Within r²SCAN+rVV10, the (100) surface plane of cubic CoSbS (cobalt antimony sulfide) [P2₁3] (spin polarisation off) is found to have a surface energy of 1.22 J/m2. monoclinic AlTaO₄ (aluminum tantalate) [C2/m] was studied in r2SCAN, where its volume equals 11.8 Å³/atom. Experiment gives it a volume of 11.73 Å³/atom (diffraction). Within r2SCAN, Mo4TcSiB2 [Amm2] is found to have a shear modulus of 130 GPa and a Young's modulus of 339 GPa. Within r²SCAN+rVV10, cubic BaCeAs₂ [Fd3̄m] is found to have a net moment of 0.00 μB/atom. Within r²SCANh, orthorhombic Zn₃As₂ (zinc arsenide) [Pnn2] is found to have a volume of 19.4 Å³/atom. Experimentally, Zn3As2 (Pn-3m) has a volume of 19.61 Å³/atom (diffraction). Within r2SCAN, hexagonal Li₂MgB₃ [P6₃/mmc] is found to have a ratio of the second-greatest to the greatest of the three principal plasma energies of 0.30, a share of sunlight that a flat surface absorbs of 48 %, a transmittance of daylight through a film 10 nm thick of 77 %, a plasmonic quality −ε1/ε2 at 633 nm of 5.13, a reflectance at 633 nm of 38 % and a contrast of the reflectance between polarisations at 633 nm of 89 points. triclinic HgTi₂O₅ [P1̄] was studied in r²SCANh, where its theoretical least direct gap equals 4.05 eV, its theoretical band gap with spin-orbit coupling equals 3.84 eV, its density equals 6.19 g/cm³ and its energy above competing phases equals -6 meV/atom. zavaritskite (bismuth oxyfluoride) was studied in r²SCAN+rVV10, where its lowest optical vibration at Γ equals 45 cm⁻¹ and its highest vibration at Γ, with the longitudinal shift equals 591 cm⁻¹.